β-CsCl: theory against experiment

Lattice constant a. Calculations give 6.899 Å with DFT (PBEsol), 7.069 Å with DFT (PBE) and 7.004 Å with DFT (r2SCAN). Experiment gives 7.1 Å (β (B1), above 730 K) and 7.11 Å (β (rock salt), above 730 K).

Melting point. Calculations give 791.1 K with DFT (r2SCAN). Experiment gives 646 °C, or 919 K (β, NaCl type) and 918 K (evaluated literature value).

Volume. Calculations give 41.49 Å³/atom with r²SCAN+rVV10, 44.39 Å³/atom with PET-OMat-S (machine-learned potential), 38.17 Å³/atom with DFT (LDA), 42.65 Å³/atom with PET-MAD-S 1.6 (machine-learned potential), 41.9 Å³/atom with r²SCAN+D3(BJ), 44.15 Å³/atom with DFT (PBE), 41.05 Å³/atom with DFT (PBEsol), 44.56 Å³/atom with PBE+D3+SOC, 39.96 Å³/atom with vdW-DF-C09, 42.05 Å³/atom with SCAN, 42.8 Å³/atom with rSCAN, 48.76 Å³/atom with RPBE, 40.71 Å³/atom with PBEsol+D3 and 42.96 Å³/atom with DFT (r2SCAN). Experiment gives 43.24 Å³/atom (diffraction).